First-principles data

Crystal & Symmetry & System & Theory & Volume per atom [Å³/atom] & lab value \\
\hline
LuCs$_{3}$Cl$_{3}$Br$_{3}$ & R3m & at a pressure of 1 GPa & PET-OMAD-S (machine-learned potential) & 38.4 & - \\
AgCuAl2 & Pmm2 & - & MACE-MPA-0 (machine-learned potential) & 15.1 & - \\
ordered Hf$_{0.5}$Zr$_{0.5}$N & P$\bar{3}$m1 & - & r2SCAN & 11.8 & - \\
InSc$_{4}$B$_{2}$N$_{7}$ & Cm & -1% (001) biaxial strain & PBE & 11.7 & - \\
Pt6GeSi2 & P-62m & +1% biaxial strain in the (0001) plane & PBE & 15.3 & - \\
Ti$_{2}$ZrHfO$_{8}$ & C222 & -2% (100) biaxial strain & CHGNet 0.3.0 (machine-learned potential) & 12.9 & - \\
wurtzite CdTe & - & - & PBE & 36.3 & CdTe (F-43m): volume = 34.01 Å³/atom (diffraction) \\
SnMgO$_{2}$ & P4mm & - & MACE-MPA-0+D3(BJ) (machine-learned potential) & 17.1 & - \\
ordered Pd$_{2}$Ge$_{0.5}$Si$_{0.5}$ & P$\bar{6}$m2 & at a pressure of 1.5 GPa & PBE & 14.8 & - \\
Zn4SeS3 & P-43m & - & r2SCAN & 20.3 & - \\
WSnSeTe$_{3}$ & P3m1 & - & rev-vdW-DF2 & 27.2 & - \\
wurtzite ZnO & P6$_{3}$mc & at a pressure of 2 GPa & PBEsol & 11.7 & ZnO (P63mc) at ambient pressure: volume = 11.80 Å³/atom (diffraction) \\
AlTi & R$\bar{3}$m & - & r2SCAN & 16.6 & - \\
Cd$_{7}$S$_{3}$Se$_{2}$Te$_{2}$ & Imm2 & +0.5% (010) biaxial strain & SevenNet-l3i5 (machine-learned potential) & 30.0 & - \\
TiSnSr$_{2}$O$_{6}$ & P4/mmm & - & AM05 & 12.7 & - \\
AuLi2AsTe4 & P-42m & -2.4% biaxial strain in the (110) plane & PBE+D4 & 29.0 & - \\